Simulation summary

| Crystal | Space group | System | Theory | Remark | Result | expt. |
|---|---|---|---|---|---|---|
| Bi2Ge3O9 | P63/m | - | HSE06+D3(BJ) | - | theoretical largest energy gap near the Fermi level 4.600 eV; theoretical E_gap (HOMO-LUMO) 4.600 eV | - |
| H4MnPO5F | P-1 | neutral H vacancy (site 4 of 4), 24-atom cell | PBE0-1/3 | doubtful | theoretical largest energy gap near the Fermi level 4.017 eV | - |
| tetradymite-type Bi2Te2Se | - | Sb incorporated on the Bi sublattice, 1 out of 14 | HSE06+D3(BJ) | - | theoretical largest energy gap near the Fermi level 0.481 eV; theoretical E_gap (HOMO-LUMO) 0.481 eV | undoped Bi2Te2Se (kawazulite, rhombohedral tetradymite-type, R-3m): band gap 0.28 eV (295 K, infrared transmission) |
| AuLaS2 | Pbcm, #57 | - | DD-r2SCANH+SOC | - | theoretical largest energy gap near the Fermi level 2.194 eV; theoretical E_gap (HOMO-LUMO) 2.194 eV | - |
| In2Al5P4Sb3 | Cm | Sn substituting for In (next to 4 P), 25% Sn | r2SCAN+D3(BJ)-ATM | - | theoretical largest energy gap near the Fermi level 0.209 eV; theoretical E_gap (HOMO-LUMO) 0.000 eV | - |
| ordered In0.25Al0.75P0.25As0.75 | Pmm2, #25 | - | HSE | - | theoretical largest energy gap near the Fermi level 1.885 eV; theoretical E_gap (HOMO-LUMO) 1.885 eV | - |
| P2Se | P21/m | I substituting for Se, 1 in 8 | HSE06+D3(BJ) | - | theoretical largest energy gap near the Fermi level 0.228 eV; theoretical E_gap (HOMO-LUMO) 0.000 eV | - |
| BaSbGaS4 | P21/m | neutral S vacancy (site 2 of 3), 28-atom cell | N12 | - | theoretical largest energy gap near the Fermi level 1.682 eV; theoretical E_gap (HOMO-LUMO) 1.682 eV | - |
| In5AgS4Se4 | P-42m, #111 | neutral antisite S on the Se sublattice, calculated in a cell of 28 atoms | HISS | - | theoretical largest energy gap near the Fermi level 1.556 eV; theoretical E_gap (HOMO-LUMO) 1.556 eV | - |
| AgZn2InTe4 | I-42m | Pb substituting for In, 1 in 4 | HSE | doubtful | theoretical largest energy gap near the Fermi level 0.486 eV; total spin moment per cell 0.500 μB; maximum atom-resolved spin moment 0.062 μB | - |
| InSiTe3 | P-31m, #162 | Sr incorporated on the In sublattice, 1 out of 6 | SCAN+rVV10 | - | theoretical largest energy gap near the Fermi level 0.481 eV; theoretical E_gap (HOMO-LUMO) 0.000 eV | - |
| ordered Sn0.375Si0.625 | I-42m, #121 | - | LDA | - | theoretical largest energy gap near the Fermi level 0.502 eV; theoretical E_gap (HOMO-LUMO) 0.502 eV | - |
| monoclinic CaGe2O5 | - | Fe incorporated on the Ge sublattice (6-fold site), 1 out of 8 | r²SCAN | - | theoretical largest energy gap near the Fermi level 1.268 eV; theoretical E_gap (HOMO-LUMO) 1.268 eV | - |
| ZnGeO3 | Pnma, #62 | Mg incorporated on the Ge sublattice, 1 out of 8 | B3LYP | - | theoretical largest energy gap near the Fermi level 3.304 eV; theoretical E_gap (HOMO-LUMO) 0.789 eV; total spin moment per cell 2 μB; maximum atom-resolved spin moment 0.241 μB | - |
| LiGeBiTe3 | P3m1, #156 | Sb incorporated on the Bi sublattice, 1 out of 4 | GGA-PBEsol | - | theoretical largest energy gap near the Fermi level 0.762 eV; theoretical E_gap (HOMO-LUMO) 0.762 eV | - |
| CsHS2O7 | P-1, #2 | P incorporated on the O sublattice (site 7 of 7), 1 out of 28 | HSE | - | theoretical largest energy gap near the Fermi level 2.894 eV; theoretical E_gap (HOMO-LUMO) 2.894 eV; total spin moment per cell 1 μB; maximum atom-resolved spin moment 0.455 μB | - |
| GeSi4 | I-4m2 | As substituting for Si (site 4 of 5), 12.5% As | WC | - | theoretical largest energy gap near the Fermi level 0.303 eV; theoretical E_gap (HOMO-LUMO) 0.000 eV | Si0.8Ge0.2 (alloy, amorphous): optical gap 1.62 eV (film, hydrogenated (a-Si1-xGex:H), glow discharge) |
| HfSn2PtS8 | P3m1 | Se substituting for S (site 6 of 8), 1 in 24 | DD-r2SCANH | - | theoretical largest energy gap near the Fermi level 1.689 eV; theoretical E_gap (HOMO-LUMO) 1.689 eV | - |
| Pb2HgSr4 | R-3m, #166 | Ga incorporated on the Pb sublattice, 1 out of 8 | r2SCAN0 | doubtful | theoretical largest energy gap near the Fermi level 0.961 eV; theoretical E_gap (HOMO-LUMO) 0.961 eV; total spin moment per cell 1 μB | - |
| In3PAs2 | Pm, #6 | Ga incorporated on the In sublattice (site 4 of 6), 1 out of 12 | r2SCAN0 | - | theoretical largest energy gap near the Fermi level 1.664 eV; theoretical E_gap (HOMO-LUMO) 1.664 eV | undoped In3PAs2 (alloy, F-43m): band gap 0.7 eV (0 K, transmission edge and photoluminescence) |
| PtCoF6 | R-3, #148 | Ni incorporated on the Co sublattice, 1 out of 4 | HSE | - | theoretical largest energy gap near the Fermi level 3.200 eV; theoretical E_gap (HOMO-LUMO) 3.200 eV; total spin moment per cell 11 μB; maximum atom-resolved spin moment 2.773 μB | - |
| Mg3ZnSe4 | P-43m | Te substituting for Se, 1 in 16 | rMS-RPBEl | - | theoretical largest energy gap near the Fermi level 2.579 eV; theoretical E_gap (HOMO-LUMO) 2.579 eV | - |
| 21R-SiC | R3m, #160 | Mg incorporated on the Si sublattice (site 3 of 7), x_Mg = 3.57% | HSE | doubtful: the moment doesn't fit the electron count, so bands are partly filled on this k-mesh | theoretical largest energy gap near the Fermi level 1.208 eV; theoretical E_gap (HOMO-LUMO) 0.000 eV; total spin moment per cell 1 μB; maximum atom-resolved spin moment 0.153 μB | undoped SiC (21R, R3m): band gap 2.86 eV (exciton energy gap, at 4.2 or 6 K) |
| zinc-blende ZnSe | F-43m | - | MS2 | - | theoretical largest energy gap near the Fermi level 1.687 eV; theoretical E_gap (HOMO-LUMO) 1.687 eV | band gap 2.82 eV (zincblende, 0 K) |
| TlKO2 | R-3m, #166 | In incorporated on the Tl sublattice, 1 out of 13 | PBE0 | - | theoretical largest energy gap near the Fermi level 2.932 eV; theoretical E_gap (HOMO-LUMO) 2.932 eV | - |
| MgCdSe2 | Cm | Cl substituting for Se (site 5 of 6), 1 in 18 | GGA-PBEsol | - | theoretical largest energy gap near the Fermi level 1.361 eV; theoretical E_gap (HOMO-LUMO) 0.000 eV | - |
| GaInS3 | P61, #169 | Se incorporated on the S sublattice (site 2 of 3), 1 out of 18 | HSE | - | theoretical largest energy gap near the Fermi level 3.025 eV; theoretical E_gap (HOMO-LUMO) 3.025 eV | undoped GaInS3 (P61): band gap 2.73 eV (imaging spectroscopic ellipsometry) |
| Zn4CdMgO6 | Pm, #6 | neutral vacant O site (site 6 of 6), calculated in a cell of 24 atoms | HISS | - | theoretical largest energy gap near the Fermi level 2.523 eV; theoretical E_gap (HOMO-LUMO) 2.523 eV | - |
| InSnVBr6 | P312 | - | HSE | - | theoretical largest energy gap near the Fermi level 2.165 eV; maximum atom-resolved spin moment 2.564 μB | - |
| CuRbO | I4/mmm, #139 | Ba incorporated on the Rb sublattice, 1 out of 12 | HSE | - | theoretical largest energy gap near the Fermi level 2.551 eV; theoretical E_gap (HOMO-LUMO) 0.000 eV | - |
| yttrium aluminium monoclinic (Al2Y4O9) | - | neutral vacant Y site (site 4 of 4), calculated in a cell of 60 atoms | MVS | - | theoretical largest energy gap near the Fermi level 4.110 eV; theoretical E_gap (HOMO-LUMO) 0.621 eV | - |
| LaCu2BiO2Se2 | P4mm | Cl substituting for Se (site 2 of 2), 1 in 8 | HSE | - | theoretical largest energy gap near the Fermi level 0.583 eV; theoretical E_gap (HOMO-LUMO) 0.000 eV | - |